compound	symmetry	case	method	remark	result	expt.
Ga<sub>6</sub>P<sub>2</sub>AsSb<sub>3</sub>	P3m1, No. 156	+1.2% uniaxial strain along [0001]	r2SCAN	-	wavenumber of the lowest-lying optical phonon at the Brillouin zone centre (negative if imaginary) 34.88 cm-1	-
Co<sub>2</sub>N	Pnnm, No. 58	+1.6% biaxial strain in the (001) plane	PET-OMAD-S (machine-learned potential)	-	average volume per atom 9 Å³ per atom	unstrained Co2N (Pnnm): volume 9.52 Å³/atom (diffraction)
CrRu2Sn	R-3m	-	WC	-	net magnetization 0.0 Bohr magnetons per atom	-
NaAg2TlCl6	R3	-	HSE06	-	average volume per atom 26 Å³ per atom	-
Rb<sub>2</sub>HfBr<sub>6</sub>	I4/m, No. 87	-	PBEsol	-	average volume per atom 33 Å³ per atom	-
Y<sub>2</sub>MoO<sub>6</sub>	I-42m, No. 121	on the lattice of Lu2MoO6	HSE06	-	calculated direct band gap 5.393 eV	-
RbZnSbCl<sub>6</sub>	P312, No. 149	-	PBEsol	-	average volume per atom 31 Å³ per atom	-
GaAlAsN	P3m1, No. 156	-	r2SCAN	-	ρ<sub>calc</sub> 4.704 g/cm³; average nearest-neighbour interatomic distance 2.110 Å; a-axis length 3.576 Å; lattice parameter c 11.83 Å; mean distance between the nitrogen site and the 4 closest atoms 2.072 Å	-
Mg<sub>4</sub>IrPdIn<sub>2</sub>	P-6m2, No. 187	-	optB88-vdW	doubtful: it includes the strain energy of another functional's geometry	formation energy from the elements -0.4 eV atom⁻¹	-
WRh<sub>3</sub>	I4/mmm, No. 139	at 5 GPa	MS2	-	density of electronic states g(E) within roughly 0.2 eV on either side of the Fermi level 1.000 states/eV per atom; average Fermi velocity 3.261 10⁵ m/s	-
In<sub>3</sub>Ga<sub>3</sub>Se<sub>2</sub>STe<sub>3</sub>	P1, No. 1	-	LDA	doubtful: it includes the strain energy of another functional's geometry	formation energy from the elements -0.4 eV atom⁻¹	-
TiPtHg	P4/nmm, No. 129	on the lattice of TiPtAu	HSE06	-	density of electronic states g(E) within roughly 0.2 eV on either side of the Fermi level 0.483 states/eV per atom	-